| Formula | Symmetry | System | Method | Remark | Result | measured |
|---|---|---|---|---|---|---|
| Ta4N5 | I4/m | (001) surface | r2SCAN+rVV10 | - | work function φ 2.98 eV | - |
| HF assisted by trifluoroacetic acid at T = 260 °C and P = 10000 Pa | - | - | B3LYP-D3(BJ) saddle energies with OrbMol vibrations in Eyring rates | the pressure is the additive's, beside 1,000 Pa of HF | ratio of additive-assisted to total nitride etch rate 0.97; log₁₀ of the nitride etch rate (ER) in nanometers per minute -1.24; log₁₀ of the nitride selectivity S_nitride 4.24 | - |
| tetragonal ZrCu₄Al₈ | I4/mmm, no. 139 | - | r2SCAN meta-GGA | - | ρ_calc 4.96 g/cm3; signed distance to the hull of all other phases (positive above) 35 meV/atom; cohesive energy 4.14 eV atom⁻¹; DOS at EF 0.27 per eV per atom | - |
| ZnAl2S4 | P21 | P on S's site | the study of a defect (r2SCAN, against HSE06's band edges, with one trapped carrier's self-interaction removed) | - | formation energy of the defect with the Fermi level at mid-gap, under growth conditions that favour it 0.25 eV | - |
| cubic IrGaSn | F4̄3m, no. 216 | - | DFT (PBEsol) | - | net magnetic moment μ 0.00 μB per atom | - |
| sodalite-type Ca₄Al₆O₁₃ | - | - | r2SCAN meta-GGA | - | atomic volume 14.8 Å3/atom | volume = 15.12 Å³/atom (diffraction) |
| hexagonal YNiIn (112̄1) surface | P6̄2m, no. 189 | - | RPBE | on the YNi side of (11−21), nearest to Ni | DFT-RPBE energy of side-by-side N₂ dissociation products -0.36 eV | - |
| orthorhombic Rb₂CdO₂ | Pbcn, no. 60 | - | r2SCAN meta-GGA | - | net magnetic moment μ 0.00 μB per atom | - |
| PrMg2 | Fd-3m | interstitial H | DFT (PBE) | 4f moments left out | Eb of one added H atom 0.40 eV; relaxation volume of one H interstitial 3.4 Å3; ΔM_tot of the cell on adding one H atom 0.00 μB | - |
| SnS with 10^20.2 sodium dopant atoms per cubic centimetre, synthesized at 700 °C with the anion share set to 1 | - | - | VASP (PBEsol with hybrid band edges) | - | log₁₀ of the valence-band hole concentration in cm⁻³ 20.22; log10 of the solid solubility limit in atoms/cm³ 20.55; supersaturation (μ − μ_sat) -0.180 eV | - |
| orthorhombic Gd₃Ni | Cmcm, no. 63 | - | r2SCAN meta-GGA | - | ρ_calc 8.04 g/cm3; signed distance to the hull of all other phases (positive above) -6 meV/atom; cohesive energy 4.35 eV atom⁻¹; DOS at EF 0.82 per eV per atom | - |
| cubic Y₃ScO₆ | Ia3̄, no. 206 | - | r2SCAN meta-GGA | - | energy gain upon hole self-trapping 0.50 eV; depth of the in-gap state of the self-trapped hole 1.48 eV | - |